{"compound": "intermetallic TaIr", "space_group": "Pmma", "measured": "volume = 15.47 Å³/atom (diffraction)", "method": "DFT-PBEsol", "volume [Å^3/atom]": 15.6}
{"compound": "Pd3S", "space_group": "Cmcm", "system": "(100) surface, 11.0 Å film", "method": "DFT (r2SCAN)", "surface energy σ [J m⁻²]": 1.38}